DFT results

HSE06+D3(BJ) predicts that trigonal HfPtSe3Te in P3m1, no. 156 (+0.75% isotropic strain within the (0001) plane) has a calculated band gap of 0.00 eV.
DFT (r2SCAN) gives rhombohedral MgHgO2 in R-3m, no. 166 (-1% [1-100] uniaxial strain) a lowest optical phonon at the zone centre (negative if imaginary) of 129.2 cm⁻¹.
PET-OMat-S (machine-learned potential) predicts that BaSr2In3Sn3H3 in R3 has a volume of 25.8 Å³ per atom.
DFT (LDA) predicts that MgNi2Al in P4/mmm (+0.75% uniaxial strain along [110]) has a density of states within about 0.2 eV of the Fermi level of 0.528 states/eV per atom, a mean Fermi velocity of 4.957 10⁵ m/s, an energy relative to the unstrained cell of 0.091 meV/atom and a uniaxial stress, positive in tension of 0.891 GPa.
DFT-PBEsol gives orthorhombic Ta2Mo in Fmmm, no. 69 a Poisson's ratio (Hill average) of 0.354, a longitudinal speed of sound in a polycrystal of 4.637 km/s, a transverse speed of sound in a polycrystal of 2.204 km/s and an elastic Debye temperature of 288.3 K.
DD-r²SCANH gives rhombohedral Bi3AsSe3Te3 in R3m, no. 160 a calculated band gap of 0.78 eV.
DFT (r2SCAN) gives orthorhombic RuPtO4 in Cmmm, no. 65 (-2.4% isotropic strain within the (001) plane) (remark: without LO-TO splitting) a highest zone-center phonon of 796 cm⁻¹.
DD-r²SCANH gives orthorhombic Mg7ZnO8 in Cmmm, no. 65 a calculated smallest direct gap of 7.661 eV.
HSE06+D3(BJ) predicts that ScTlTe3 in Cmc21 (on the lattice of ScInTe3) has a calculated band gap of 0.33 eV.
r²SCAN+SOC predicts that cubic WC (lattice parameters set to TiC values) has a density of states within about 0.2 eV of the Fermi level of 0.501 states/eV per atom.
hybrid DFT (HSE06) predicts that trigonal ZrHfNbN3 in P3m1, no. 156 (-1.5% isotropic strain within the (0001) plane) has a lowest optical phonon at the zone centre (negative if imaginary) of 126.5 cm⁻¹.
LDA+SOC predicts that trigonal Mo3S2Se2Te2 in P3m1, no. 156 (remark: doubtful: it includes the strain energy of another functional's geometry) has a formation energy of -0.45 eV per atom.
DFT (r2SCAN) gives monoclinic Mg3SSeTe in Cm, no. 8 a volume of 27.2 Å³ per atom.
DFT (r2SCAN) gives cubic RhSn2 in Fm-3m, no. 225 a volume of 21.3 Å³ per atom. In the lab, RhSn2 (I4/mcm) shows a volume of 19.37 Å³/atom (diffraction).
PET-OMat-S (machine-learned potential) predicts that tetragonal MoNi3Zn2 in P4/mmm, no. 123 has a bulk modulus of 171 GPa.
DFT (r2SCAN) predicts that trigonal MnNi3Ga2 in P-3m1, no. 164 (+1.5% isotropic strain within the (0001) plane) has a lowest optical phonon at the zone centre (negative if imaginary) of 83.99 cm⁻¹.